DFT results

Pd3Ni3Mn2N2 (P4mm) by GGA-PBE → density 8.308 g/cm³, mean distance to the nearest neighbour 2.103 Å, lattice constant a 4.001 Å, lattice constant c 7.906 Å, mean distance from the Mn site to its 12 nearest neighbours 2.821 Å
zinc-blende InAs (F-43m), +1% uniaxial strain along [111] by GGA-PBE → lowest optical phonon at the zone centre (negative if imaginary) 198.6 cm⁻¹
15R-zinc sulfide (R3m), shear strain of +2.25% between the [11-20] and [1-100] directions by GGA-PBEsol → mean distance to the nearest neighbour 2.316 Å, shortest distance from Zn to its first shell of neighbours 2.316 Å, longest distance from Zn to its first shell of neighbours 2.325 Å
Mo2CoNi (Pmmm) by r²SCAN → density of states within about 0.2 eV of the Fermi level 0.783 states/eV per atom, mean Fermi velocity 3.594 10⁵ m/s
AuAg2Bi2 (Cmce), external pressure of 1 GPa by GGA-PBEsol → volume 22 Å³ per atom
TaWMoC3 (P3m1) by MACE-MPA-0 (machine-learned potential) → lowest optical phonon at the zone centre (negative if imaginary) -56.58 cm⁻¹
dicalcium nitride (R-3m) by LAK → density of states within about 0.2 eV of the Fermi level 0.259 states/eV per atom, mean Fermi velocity 5.361 10⁵ m/s
ordered Mg0.75Cd0.25F2 (Cmmm), [100] axis strained uniaxially by +4.5% by rSCAN → computed smallest direct gap 5.856 eV
diamond-cubic germanium (Fd-3m) by DFT-LDA → shear modulus (Hill average) 55.03 GPa, Young's modulus (Hill average) 131.8 GPa, elastic constant C11 127.6 GPa, elastic constant C12 45.06 GPa, elastic constant C44 66.71 GPa; vs experiment: shear modulus 56.4 GPa (isotropic-solid value), Young's modulus 138 GPa, C11 128.9 GPa (single crystal, 298 K), C12 48 GPa (single crystal, 300 K), C44 67.1 GPa (at room temperature, by ultrasonic waves, on a single crystal)
ordered Ta0.2Nb0.8P (C2/m) by GGA-PBEsol → density of states within about 0.2 eV of the Fermi level 0.596 states/eV per atom
α-cobalt sulfate, under biaxial strain of -1.2% in the (100) plane by GGA-PBE → largest spin moment on one atom 2.504 μB, energy relative to the unstrained cell 1.270 meV/atom, mean in-plane stress, positive in tension -1.360 GPa; vs experiment: unstrained CoSO4 (α, Cmcm): ordered moment 3.3 μB (for Co, 4.2 K)
Ga2AlAs3 (Cm), [100] axis strained uniaxially by -0.5% by GGA-PBE → computed smallest direct gap 0.527 eV